DFT results

Crystal, Symmetry, System, Theory, Remark, Result, observed
rhombohedral Li₂TlBiCl₆, R3̄, "neutral V_Cl, 30-atom host supercell", r2SCAN+rVV10, -, calculated widest DOS gap near the Fermi level EF 1.735 eV; calculated E_LUMO − E_HOMO 1.248 eV, -
CsRbLa2O4, P-6m2, -, AM05, -, calculated widest DOS gap near the Fermi level EF 3.113 eV; calculated E_LUMO − E_HOMO 3.113 eV, -
tetragonal ordered In₀.₈Ga₀.₂As, I4̄m2, -, HSE06, -, calculated widest DOS gap near the Fermi level EF 0.436 eV; calculated E_LUMO − E_HOMO 0.436 eV, "In0.8Ga0.2As (alloy, F-43m): band gap 0.51 eV (film, 300 K, direct; epitaxial single crystal on (100) GaAs, n = 1e17-1e18 cm-3, electroreflectance)"
MgAl2O4, Cmcm, -, evGW0@PBEsol, -, calculated widest DOS gap near the Fermi level EF 8.229 eV; calculated E_LUMO − E_HOMO 8.229 eV, -
monoclinic ordered In₀.₇₅Al₀.₂₅P₀.₂₅As₀.₇₅, Pm, "Pb_Al, 1/4 substitution", HSE06, -, calculated widest DOS gap near the Fermi level EF 0.309 eV; calculated E_LUMO − E_HOMO 0.000 eV, -
HCrO2, Cc, -, r2SCAN+rVV10, -, calculated widest DOS gap near the Fermi level EF 2.627 eV; calculated E_LUMO − E_HOMO 2.627 eV, "HCrO2 (phase not stated): optical gap 3.0 eV (n-type inner layer of passive film on Cr, pH 8.5 buffer, photocurrent spectroscopy)"
monoclinic ordered ZnS₀.₃₇₅Se₀.₂₅Te₀.₃₇₅, Pm, -, HLE16, -, calculated widest DOS gap near the Fermi level EF 2.086 eV; calculated E_LUMO − E_HOMO 2.086 eV, -
monoclinic ZnWO₄, P2/c, "As_O (2-fold site), 1/16 substitution", r2SCAN+D3(BJ)-ATM, -, calculated widest DOS gap near the Fermi level EF 1.137 eV; calculated E_LUMO − E_HOMO 1.137 eV, -
trigonal Zr₂Sn₃S₁₀, P3̄m1, "Al_Sn (site 2 of 2), 1/9 substitution", HSE06+D3(BJ), -, calculated widest DOS gap near the Fermi level EF 1.221 eV; calculated E_LUMO − E_HOMO 0.000 eV, -
Cs2BaSn2Te4, C2/m, "neutral Sn vacancy, 27-atom cell", HSE06, -, calculated widest DOS gap near the Fermi level EF 1.238 eV; calculated E_LUMO − E_HOMO 0.000 eV; total spin moment ms of the cell 0.000 μB; highest spin moment of any atom 0.004 μB, -
trigonal MgZn₅S₃Te₃, P3m1, "Sb_S (site 1 of 3), 1/9 substitution", BLYP, -, calculated widest DOS gap near the Fermi level EF 0.458 eV; calculated E_LUMO − E_HOMO 0.000 eV, -
Sn2Si4C5Ge, P2, "neutral C vacancy (site 1 of 3), 24-atom cell", HSE06, -, calculated widest DOS gap near the Fermi level EF 0.867 eV; calculated E_LUMO − E_HOMO 0.867 eV, -
rhombohedral Cr₂CoGaO₆, R3, "Ni_Co, dopant: Ni, 25%", HSE03, -, calculated widest DOS gap near the Fermi level EF 2.291 eV; calculated E_LUMO − E_HOMO 0.227 eV; total spin moment ms of the cell 25 μB; highest spin moment of any atom 2.881 μB, -
tetragonal ordered Hf₀.₅Zr₀.₅O₂, I4₁md, "neutral V_Hf, 48-atom host supercell", PBE0-1/3, doubtful, calculated widest DOS gap near the Fermi level EF 3.936 eV, -
CaGa4O7, C2/c, "Pb substituting for Ga (site 2 of 2), 1 in 8", HSE06, -, calculated widest DOS gap near the Fermi level EF 1.449 eV; calculated E_LUMO − E_HOMO 0.984 eV; total spin moment ms of the cell 1 μB; highest spin moment of any atom 0.206 μB, -
orthorhombic Zr₃Ge₂SiN₈, Imm2, "neutral Siᵢ, 28-atom host supercell", GW (G0W0 from r2SCAN), "doubtful: the cells may differ in a second way, such as a distortion that only some of them made, so their differences needn't come from the stated change", calculated widest DOS gap near the Fermi level EF 1.451 eV; calculated E_LUMO − E_HOMO 1.451 eV, -
orthorhombic ordered Cd₀.₈₇₅Zn₀.₁₂₅S, Imm2, -, revM11, -, calculated widest DOS gap near the Fermi level EF 6.021 eV; calculated E_LUMO − E_HOMO 6.021 eV, -
HfGeO4, I41/a, "Re substituting for Hf, 1 in 10", DD-RSH-CAM, -, calculated widest DOS gap near the Fermi level EF 4.295 eV; calculated E_LUMO − E_HOMO 4.295 eV; total spin moment ms of the cell 1 μB; highest spin moment of any atom 0.668 μB, -
NiTa2O6, P42/mnm, "Ge substituting for Ni, 1 in 4", HSE06, doubtful, calculated widest DOS gap near the Fermi level EF 1.728 eV, -
orthorhombic BaP₂O₄H₄, Ccce, -, PBEsol, -, calculated widest DOS gap near the Fermi level EF 5.052 eV; calculated E_LUMO − E_HOMO 5.052 eV, -
cubic ZrNH, F4̄3m, "neutral V_Zr, 48-atom host supercell", PBEsol, -, calculated widest DOS gap near the Fermi level EF 1.441 eV; calculated E_LUMO − E_HOMO 0.000 eV, -
NiWO4, P2/c, -, HSE06, not the ground state, calculated widest DOS gap near the Fermi level EF 3.636 eV; calculated E_LUMO − E_HOMO 3.636 eV; highest spin moment of any atom 1.757 μB, "band gap 2.97 eV (wolframite), ordered moment 2.25 μB (for Ni, by neutron diffraction, on a single crystal)"
InGaZnO4, R3m, "W substituting for In, 1 in 4", M06-SX, -, calculated widest DOS gap near the Fermi level EF 2.899 eV; calculated E_LUMO − E_HOMO 0.180 eV; total spin moment ms of the cell 2.999 μB; highest spin moment of any atom 2.331 μB, undoped InGaZnO4 (phase not stated): band gap 3.4 eV
cubic CeRu₄P₁₂, Im3̄, -, HSE06, -, calculated widest DOS gap near the Fermi level EF 0.917 eV; calculated E_LUMO − E_HOMO 0.917 eV, "band gap 0.09 eV (filled skutterudite, resistivity)"
Mg2CuAlSe4, I-42m, "Bi substituting for Mg, 1 in 8", PBEsol, -, calculated widest DOS gap near the Fermi level EF 1.177 eV; calculated E_LUMO − E_HOMO 0.000 eV, -
tetragonal InGa₆As₇, I4̄m2, "neutral V_As (site 2 of 4), 28-atom host supercell", HSE06, -, calculated widest DOS gap near the Fermi level EF 0.689 eV; calculated E_LUMO − E_HOMO 0.000 eV, -
Na3LuCl6, R3, "neutral Na vacancy (site 2 of 3), 30-atom cell", B1WC, -, calculated widest DOS gap near the Fermi level EF 6.036 eV; calculated E_LUMO − E_HOMO 0.000 eV; total spin moment ms of the cell 1 μB; highest spin moment of any atom 0.137 μB, -
monoclinic Sr₂Bi₂O₂Te₃, C2/m, "neutral Te_Bi, 27-atom host supercell", PBEsol, -, calculated widest DOS gap near the Fermi level EF 0.396 eV; calculated E_LUMO − E_HOMO 0.000 eV, -
rhombohedral SnSSe, R3m, -, r2SCAN+D3(BJ)-ATM, -, calculated widest DOS gap near the Fermi level EF 0.922 eV; calculated E_LUMO − E_HOMO 0.922 eV, "SnSSe (alloy, P-3m1): band gap 1.59 eV (nanostructure, diffuse reflectance)"
rhombohedral ordered Mg₀.₂₅Cd₀.₅Zn₀.₂₅S, R3m, "neutral Zn_Mg, 32-atom host supercell", optB88-vdW, -, calculated widest DOS gap near the Fermi level EF 1.355 eV; calculated E_LUMO − E_HOMO 1.355 eV, -
monoclinic ordered Mg₀.₅Cd₀.₅Se₀.₅Te₀.₅, Cc, -, MS-B86bl, -, calculated widest DOS gap near the Fermi level EF 1.855 eV; calculated E_LUMO − E_HOMO 1.855 eV, -
orthorhombic ordered In₀.₅Ga₀.₅P₀.₅As₀.₅, P222₁, -, DD-PBE0, -, calculated widest DOS gap near the Fermi level EF 0.847 eV; calculated E_LUMO − E_HOMO 0.847 eV, -